[BEEF-vdW] Sc4InSe6 (space group P21/m, #11), indium-site zinc, 1 in 4: density of states N(E) averaged over approximately EF ± 0.4 eV = 0.368 states/eV per atom
[optB88-vdW] LaCrS3 (space group Pnma, #62): largest local magnetic moment (spin contribution) = 3.013 μ_B
[AM05] Na2Li3SbO5 (space group Cm): theoretical energy band gap = 2.50 eV
[r²SCAN-L] Nb2Mn2Ni2AlGa (space group P-4m2): density of states N(E) averaged over approximately EF ± 0.4 eV = 0.807 states/eV per atom
[HSE06 hybrid DFT] delafossite AgAlO2 (space group R-3m), Sb substituting for Al, 1 in 16 (remark: doubtful: it includes the strain energy of another functional's geometry): substitutional energy = 7.61 eV
[HSE06 hybrid DFT] Hf3PdNiSi3 (space group Amm2): density of states N(E) averaged over approximately EF ± 0.4 eV = 0.298 states/eV per atom
[HSE06 hybrid DFT] Sn3S5Se, sulfur-site phosphorus (site 2 of 2) in a sheet, 1 in 20 (remark: doubtful: it includes the strain energy of another functional's geometry): substitutional energy = 2.60 eV
[HSEsol] BaCaZn (space group C2/m, #12): theoretical energy band gap = 0.00 eV
[r2SCAN meta-GGA] Ir2S3 (space group Pbcn, #60), (010) face, 12.0 Å film: mean nearest-neighbour (NN) spacing = 2.305 Å, z_max − z_min of the slab's atomic positions = 11.48 Å, closest atom–atom distance = 2.248 Å
[rVV10] Na2UI6 (space group R-3, #148), freestanding sheet, 1 layer: ionisation energy = 5.59 eV
[MACE-MPA-0 (machine-learned potential)] LiPrO2 (space group P21/c, #14): mean atomic volume = 12.9 Å^3/atom
[HSEsol] pyrochlore Lu2Ru2O7: largest local magnetic moment (spin contribution) = 1.408 μ_B
[WC] c-BP: theoretical energy band gap = 1.15 eV [measured: band gap 2.0 eV (300 K)]
[DFT-LDA] NaCaCoH6 (space group F-43m, #216): theoretical maximum bandgap in the neighbourhood of the Fermi energy = 1.800 eV, theoretical HOMO-LUMO energy gap ΔEHL = 1.800 eV
[PET-OMat-S+D3(BJ) (machine-learned potential)] AuAlS2 (space group Ibam, #72), aluminum-site silicon, 1 in 8: substitutional energy = 1.78 eV
[HSE06 hybrid DFT] Ba2MgAu (space group P4/mmm), (110) surface, 8.5 Å film: density of states N(E) averaged over approximately EF ± 0.2 eV = 0.980 states/eV per atom
[r²SCAN+D3(BJ)-ATM] MgVN2 (space group R-3m, #166), (11-20) face, 8.7 Å film: vacuum work function = 3.34 eV
[r2SCAN meta-GGA] Ca3YHf2As6 (space group C2/m, #12), neutral calcium vacancy (site 2 of 2), 36-atom cell, from the pure elements: ΔEf = 5.00 eV
[rVV10] hexagonal GaTe (space group P63/mmc), Ge substituting for Te, 1 in 16: substitutional energy = 1.48 eV
[RPA@PBEsol] V2Cr3MoMn6 (space group I4mm) (remark: doubtful: it includes the strain energy of another functional's geometry): ΔHf = -0.03 eV/atom
[r2SCAN meta-GGA] CaNbB4 (space group P6/mmm, #191): a-axis length = 3.109 Å, c-axis lattice parameter = 7.490 Å, density = 4.668 g/cc, mean nearest-neighbour (NN) spacing = 2.062 Å, closest atom–atom distance = 1.795 Å
[r2SCAN meta-GGA] Sr2CoO2Br2 (space group I4/mmm, #139), oxygen-site nitrogen, 1 in 10 (remark: doubtful: it includes the strain energy of another functional's geometry): substitutional energy = 3.49 eV
[optB88-vdW] Pb4Cd2Se5Te (space group P-3m1, #164), (10-10) face, 3.7 Å film: conduction band minimum below the vacuum level = 4.17 eV
[mTASK] ScZrBi, (001) slab, about 8 Å thick (on the ordered crystal's own axes), with Hf for the outermost Sc: vacuum work function = 2.76 eV